Calculated properties

## SnSiGeAs4 [P2], ε_biax = -1% in the (001) plane
SevenNet-l3i5+D3(BJ) (machine-learned potential) results
average volume per atom: 24.0 Å3/atom

## MnCo4Ni3 [P-4m2]
PBEsol results
average volume per atom: 10.6 Å3/atom

## In5P3As2 [R3m], at 1.5 GPa
PBEsol results
average volume per atom: 25.9 Å3/atom

## Nb2WGe6 [C222]
PBE results
average volume per atom: 16.1 Å3/atom

## SrTl [Pm-3m]
r²SCAN results
average volume per atom: 33.6 Å3/atom
observed: volume 32.58 Å³/atom (diffraction)

## Pb3Cd2Se5 [C2/m], ε_biax = -2% in the (001) plane
PBEsol results
average volume per atom: 25.2 Å3/atom

## TiAl [P-3m1]
EAM (force field) results
remark: doubtful: it relaxed to a cell whose proportions differ from the given one's by over 8%
average volume per atom: 17.7 Å3/atom

## SnGeSeTe [Amm2], ε_biax = -1.5% in the (001) plane
PBE results
average volume per atom: 27.9 Å3/atom

## Hg2SSe [P-4m2]
Stillinger-Weber (force field) results
average volume per atom: 26.6 Å3/atom

## rhombohedral BiFeO3 [R3c]
r²SCAN results
average volume per atom: 12.5 Å3/atom
observed: volume 12.47 Å³/atom (295 K, diffraction)

## SrCaTi2O6 [Imm2]
SevenNet-l3i5 (machine-learned potential) results
average volume per atom: 11.9 Å3/atom

## GeSiCSn [P3m1], +1.6% biaxial strain in the (0001) plane
PET-MAD-S 1.6 (machine-learned potential) results
average volume per atom: 19.0 Å3/atom

## Ti2MnOs [Fm-3m], at 6 GPa
SCAN results
average volume per atom: 13.4 Å3/atom

## Sc4InN5 [Immm], +0.8% biaxial strain in the (010) plane
PBE results
average volume per atom: 11.9 Å3/atom

## Sr2NbTiO6 [P4/mmm], uniaxial [001] strain of +1.6%
PET-MAD-S 1.6 (machine-learned potential) results
average volume per atom: 12.7 Å3/atom

## Pb2Sn4S3Se3 [P2/m], -0.8% biaxial strain in the (001) plane
PBE results
average volume per atom: 27.3 Å3/atom

## orthorhombic perovskite CdSnO3
PET-OMat-S (machine-learned potential) results
average volume per atom: 12.7 Å3/atom

## Al2PAs [P-4m2]
GFN1-xTB (tight binding) results
average volume per atom: 21.5 Å3/atom

## Pd3P2S8 [P-3m1], -3% uniaxial strain along [1-100]
PBE+D3(BJ) results
average volume per atom: 22.0 Å3/atom
observed: unstrained Pd3P2S8 (P-3m1): volume 22.54 Å³/atom (diffraction)

## K2CaC2O6 [R-3m]
PET-OMAD-S (machine-learned potential) results
average volume per atom: 13.6 Å3/atom
observed: volume 13.83 Å³/atom (diffraction)

## IrNiGe2 [P21/m]
PET-OMat-S (machine-learned potential) results
average volume per atom: 15.0 Å3/atom

## Ge3P4 [P63/m]
PET-MAD-S 1.6 (machine-learned potential) results
average volume per atom: 23.8 Å3/atom

## In2GaTe2Se [Immm], uniaxial [010] strain of +1.5%
PET-MAD-S 1.6 (machine-learned potential) results
average volume per atom: 27.3 Å3/atom

## Ru2PtNi [P4/mmm], -2.4% uniaxial strain along [100]
PBEsol results
average volume per atom: 13.0 Å3/atom